Simulation summary

Compound  Space group  Case  Functional  Remark  Result  experiment
half-Heusler TaFeSb  F-43m  -  MS2  -  enthalpy of formation -0.28 eV/atom  -
Cd2MgS2Se  Imm2  -  GGA-PBEsol  -  enthalpy of formation -0.84 eV/atom  -
LiMnF3  R-3  -  HSE  not the ground state  magnetization M 1.00 μ_B/atom  -
SeS2  C2  P1 order with 67% unlike pairs  PBE+D3(BJ)  -  volume 23.7 Å³/atom  -
B1 SrO  -  -  PET-MAD-S 1.6 (machine-learned potential)  -  volume 17.2 Å³/atom  volume = 17.19 Å³/atom (298 K, diffraction)
LiNiF4  Cmmm  -  GGA-PBE  -  maximum site-projected spin moment 0.769 Bohr magnetons  -
Ta2NbN3  P-62m  uniaxially strained by +3% along [0001], zero transverse strain  GGA-PBE  -  N(E) within ~0.4 eV of E_F 0.116 states/eV per atom  -
SnGeSi10  Cm  sheared by +1.5% between the [001] and [010] axes  GFN1-xTB (tight binding)  -  energy relative to the unstrained structure 0.665 meV atom⁻¹; τ 0.626 GPa  -
Pb2LaNbO6  Pmm2  -  GGA-PBE  -  electron band mass 0.40 mₑ  -
1T-VTe2  P-3m1  -  GGA-PBEsol  -  volume 23.6 Å³/atom  VTe2 (C2/m): volume = 24.47 Å³/atom (diffraction)
BiVC2  P63mc  +1.2% (0001) biaxial strain  GGA-PBE  -  calculated electronic band gap 0.00 eV  -
ScHf2TaO8  I-4  +2% biaxial strain in the (001) plane  GGA-PBEsol  -  cell length a 5.109 Å; unit-cell edge length c 10.18 Å; crystallographic density D_x 8.889 g/cm³; mean NN distance 2.015 Å; smallest first-neighbour distance of scandium 2.112 Å; d_max from Sc to its first coordination shell 2.112 Å  -
Hg4Se3Te  P3m1  -  WC  -  calculated electronic band gap 0.00 eV  -
Au7Zn  P2/m  under uniaxial strain of -0.75% in the [010] direction  MACE-MPA-0 (machine-learned potential)  -  energy relative to the unstrained structure 0.119 meV atom⁻¹; uniaxial stress σ (positive in tension) -0.289 GPa  -
ZrNbMo2N4  P2/m  -0.75% biaxial strain in the (001) plane  GGA-PBEsol  -  cell length a 4.986 Å; length of lattice vector b 2.876 Å; unit-cell edge length c 5.787 Å; crystallographic density D_x 8.644 g/cm³; mean NN distance 2.175 Å; smallest first-neighbour distance of nitrogen 2.144 Å  -
VZrSe4  P-6m2  -  rev-vdW-DF2  -  magnetization M 0.15 μ_B/atom  -
WMoTe4  -  two-dimensional crystal, strained -1.6% along both in-plane axes  r²SCAN  -  lowest q = 0 optical phonon frequency ν_opt (minus sign if imaginary) 76.89 cm⁻¹  -
WSiC2  R3m  -  r²SCAN  doubtful: it includes the strain energy of another functional's geometry  enthalpy of formation 0.25 eV/atom  -
zinc-blende ZnSe  -  +3% (001) biaxial strain  HSE06@PBE  -  calculated lowest direct band-gap energy E_dir 2.119 eV  unstrained ZnSe (zincblende, F-43m): band gap = 2.7 eV (298 K)
phenacite-type Ge3N4  -  -  HSE06@PBE  -  calculated electronic band gap 3.30 eV  -
MgHgS2  P-4m2  -  PET-MAD-S 1.6+D3(BJ) (machine-learned potential)  -  volume 23.9 Å³/atom  -
TaP  Fm-3m  -  optB88-vdW  -  volume 16.3 Å³/atom  -
Fe2CoPtB4  Pm  -  GGA-PBEsol  -  N(E) within ~0.2 eV of E_F 0.519 states/eV per atom; near-E_F spin polarization -50.19 %; maximum site-projected spin moment 1.066 Bohr magnetons  -
cubic TaN  -  -  GGA-PBE  doubtful  mean Fermi speed 9.408 10⁵ m/s  -
rutile GeO2  P42/mnm  -  CHGNet 0.3.0 (machine-learned potential)  -  volume 9.7 Å³/atom  volume = 9.23 Å³/atom (diffraction)
Ti2NiCu  P4/mmm  -  GGA-PBEsol  -  enthalpy of formation -0.20 eV/atom  -
L12 TiPt3  Pm-3m  -  SevenNet-0 (machine-learned potential)  -  bulk modulus 235 GPa  -
MgZnO2  C2/m  -  r²SCAN  -  electron band mass 0.29 mₑ  -
Zn2SnSiO6  R3  -  MACE-MPA-0+D3(BJ) (machine-learned potential)  -  volume 10.4 Å³/atom  -
Zr5C2N3  R-3m  -  MACE-MPA-0 (machine-learned potential)  without LO-TO splitting  highest optical phonon frequency at Γ 543 cm⁻¹  -
IrAsI  -  two-dimensional crystal, strained -1.5% along both in-plane axes  GGA-PBE  doubtful  work function Φ 4.36 eV  -
CeCo2SnGe  I4mm  -  PET-OMat-S (machine-learned potential)  -  modulus of rigidity (Hill average) 39.00 GPa; Young's modulus (Voigt–Reuss–Hill average) 102.9 GPa; elastic stiffness c11 132.8 GPa; elastic stiffness c12 60.99 GPa; elastic stiffness c13 84.39 GPa; elastic stiffness c33 133.8 GPa  -